{"compound": "ordered LiCl0.75Br0.25", "space_group": "Pm-3m", "system": "(001) in-plane biaxial strain of +1.2%", "method": "hybrid DFT (HSE06)", "cell volume per atom [A^3/atom]": 18}
{"compound": "ZnBAlS4", "space_group": "I-4", "method": "PET-OMAD-S (machine-learned potential)", "stiffness matrix element C44 [GPa]": 48.71, "polycrystalline Poisson's ratio ν (Hill average)": 0.290, "aggregate compressional wave velocity V_P [km/s]": 5.934, "speed of sound (shear waves, polycrystal) [km/s]": 3.229, "elastic-constant Debye temperature T_D [K]": 406.4}
{"compound": "Sr2Hf3O8", "space_group": "C2/m", "system": "under an applied pressure of 4.5 GPa", "method": "DFT (r2SCAN)", "remark": "without LO-TO splitting", "highest Γ-point phonon frequency [1/cm]": 683}
{"compound": "HfCoGe2", "space_group": "P4/nmm", "system": "(110) in-plane biaxial strain of +4.5%", "method": "hybrid DFT (HSE06)", "calculated E_g [eV]": 0.0}
{"compound": "Ca3ZnAl3Cd2", "space_group": "P-62m", "method": "HSEsol", "calculated E_g [eV]": 0.0}
{"compound": "Lu4Al3N7", "space_group": "R3m", "method": "HISS", "calculated E_g [eV]": 1.6}
{"compound": "Ag2Rh5", "space_group": "I4/mmm", "system": "uniaxial strain ∥ [001]: +1%", "method": "DFT (r2SCAN)", "lowest optical phonon frequency at Γ (imaginary shown as negative) [1/cm]": 63.40}
{"compound": "ZnIn6SiN8", "space_group": "P-42m", "method": "r2SCAN+D3(BJ)-ATM", "cell volume per atom [A^3/atom]": 14}
{"compound": "SrIn2O4", "space_group": "Pnma", "system": "-1.6% biaxial strain in the (001) plane", "method": "DFT (r2SCAN)", "unit-cell edge length a [Å]": 9.693, "lattice parameter b [Å]": 3.224, "length of lattice vector c [Å]": 11.68, "density [g/cm^3]": 6.938, "mean nearest-neighbour distance [Å]": 2.220, "shortest bond length from Sr to its first coordination sphere [Å]": 2.526, "measured": "SrIn2O4 (Pnma): a = 9.809, b = 3.265, c = 11.449 Å (diffraction, on the paper's own axes)"}
{"compound": "lithium platinate", "space_group": "C2/m", "system": "under an applied pressure of 5 GPa", "method": "hybrid DFT (HSE06)", "calculated E_g (direct) [eV]": 3.885, "measured": "Li2PtO3 (C2/m) at ambient pressure: band gap = 2.3 eV (UV-visible reflectance)"}
{"compound": "Ru3Al5", "space_group": "Amm2", "method": "DFT (PBEsol)", "incompressibility [GPa]": 165}
{"compound": "black P", "space_group": "Cmce", "method": "optPBE-vdW", "remark": "without LO-TO splitting", "highest Γ-point phonon frequency [1/cm]": 451, "measured": "highest zone-centre phonon = 467 cm⁻¹ (orthorhombic A17 black phosphorus, Raman)"}
{"compound": "calcium pyroniobate", "space_group": "C2/m", "method": "DFT (LDA)", "remark": "doubtful", "hole eff. mass (directional harmonic avg.) [mₑ]": 1.727}
{"compound": "W2NbC2Si", "space_group": "Cm", "method": "HSEsol+SOC", "density of states within about 0.2 eV of the Fermi energy [states/eV per atom]": 0.399}
{"compound": "Co4Al3Si", "space_group": "Im-3m", "method": "hybrid DFT (HSE06)", "remark": "doubtful", "E_f [eV per atom]": -0.5}
{"compound": "Ba2SrMg6N6", "space_group": "P-31m", "method": "PET-OMat-S+D3(BJ) (machine-learned potential)", "incompressibility [GPa]": 96}